DFT results

formula & space group & case & functional & remark & result & lab value \\
\hline
willemite-type zinc germanate & - & - & the Bethe-Salpeter equation (on r2SCAN's bands, from G0W0's gap) & - & computed energy of the lowest optically active exciton (with E$_{g}$ from G0W0) 4.57 eV & - \\
CaSiTeO$_{6}$ & P312 & - & HSE06 hybrid DFT & or more & smallest HSE06 direct gap between the first and second conduction bands near the band edge 3 eV & - \\
moganite (silica) & - & - & r2SCAN meta-GGA & - & V/N 12.6 Å3/atom & volume = 12.67 Å³/atom (298 K, diffraction) \\
SnNa$_{4}$O$_{3}$ & Cc & - & HSEsol & - & computed minimum vertical gap between the valence and conduction bands 2.73 eV; computed E$_{gap}$ with SO coupling 2.59 eV; volumetric mass density 3.30 g/cc; energy relative to the most stable decomposition products -29 meV atom⁻¹ & - \\
CaVO2 & R-3m & temperature: 300 & HSE06 hybrid DFT & without scattering by spins & lattice contribution to the thermal conductivity at room temperature, maximum over all directions (Boltzmann transport, HSE06) 29.78 W m-1 K-1; mean phonon thermal conductivity κ$_{ph}$ at room temperature for isotopically pure material (Boltzmann transport, HSE06) 28.43 W m-1 K-1; κ$_{ph}$(300 K) along a from HSE06 Boltzmann transport calculations 29.78 W m-1 K-1; phononic thermal conductivity κ$_{ph}$ parallel to the crystallographic b axis at room temperature from the BTE at the HSE06 level 29.78 W m-1 K-1; c-axis κ$_{l}$ at room temperature obtained by solving the BTE at the HSE06 level 23.81 W m-1 K-1 & - \\
MnSn2 & I4/mcm & (211) surface & r2SCAN meta-GGA & - & vacuum work function 4.21 eV & - \\
ZnCa$_{3}$O$_{4}$ & P4/mmm & - & r2SCAN meta-GGA & - & r2SCAN electronic dielectric constant 3.91 & - \\
calcium tellurite (CaTeO$_{3}$) & P2$_{1}$ & - & r2SCAN+rVV10 & - & volumetric mass density 4.33 g/cc; energy relative to the most stable decomposition products 21 meV atom⁻¹; cohesive energy (E$_{coh}$) 4.82 eV per atom & - \\